MoZnCdMgO6 (R3, #146) by r2SCAN+D3(BJ)-ATM → volume per atom 11 Å³ per atom
AlCaSi (I41md, #109) by PBEsol → volume per atom 22 Å³ per atom
In2Se5S (P1) by LDA → volume per atom 26 Å³ per atom
Bi4Se3O4 (Amm2, #38) by r2SCAN → volume per atom 20 Å³ per atom
copper selenite (CuSeO3) (P-1, #2), at 4 GPa by rVV10 (remark: not the ground state) → volume per atom 13 Å³ per atom; vs measured: CuSeO3 (P21/c) at ambient pressure: volume 13.36 Å³/atom (diffraction)
AcNaPH (P4/nmm, #129) by SevenNet-0 (machine-learned potential) → volume per atom 21 Å³ per atom
ordered Ga0.5Al0.5BN2 (R3m, #160), at 6 GPa by PET-OMAD-S (machine-learned potential) → volume per atom 8 Å³ per atom
FrAu3S2 (P-3m1) by PET-MAD-S 1.6 (machine-learned potential) → volume per atom 31 Å³ per atom
ordered Na0.5Li0.5BeSb (P-3m1, #164), +2.4% uniaxial strain along [11-20] by PET-OMAD-S (machine-learned potential) → volume per atom 20 Å³ per atom
Ca2AuNi2 (Immm) by r2SCAN → volume per atom 19 Å³ per atom
LuLaCsF7 (Amm2, #38) by PBEsol → volume per atom 19 Å³ per atom
TaK3Se3S (Cm, #8) by r2SCAN → volume per atom 33 Å³ per atom
AuNiTi2 (P4mm, #99), +2.4% biaxial strain in the (100) plane by HSEsol → volume per atom 15 Å³ per atom
ordered K0.5Li0.5CuBr2 (I222, #23) by vdW-DF-C09 → volume per atom 25 Å³ per atom
TiO2 (Pna21), -1% uniaxial strain along [010] by PBEsol → volume per atom 24 Å³ per atom; vs measured: unstrained TiO2 (P42/mnm): volume 10.39 Å³/atom (diffraction)
MgRbAsCl6 (P312, #149) by r2SCAN+SOC → volume per atom 30 Å³ per atom
barium metaniobate (BaNb2O6) (C2/m, #12), -2.4% uniaxial strain along [001] by HSE06 → volume per atom 15 Å³ per atom; vs measured: unstrained BaNb2O6 (P21/c): volume 13.86 Å³/atom (diffraction)
Li10N3Br (P-6m2, #187) by PBEsol → volume per atom 13 Å³ per atom
Ag2Au3 (C2/m, #12) by r2SCAN → volume per atom 17 Å³ per atom
SnV2 (I4/mmm, #139), at 9 GPa by PBEsol → volume per atom 15 Å³ per atom
ordered Ga0.5Al0.5Se0.5S0.5 (P3m1, #156), -3% biaxial strain in the (0001) plane by r2SCAN+D3(BJ) → volume per atom 22 Å³ per atom
K2SF4Cl2 (I4/m, #87) by PBEsol → volume per atom 21 Å³ per atom
Pt2Zr2Sr (I4/mmm, #139) by PET-OMat-S (machine-learned potential) → volume per atom 24 Å³ per atom
Ti4IrPt (P4/mmm) by PBEsol → volume per atom 15 Å³ per atom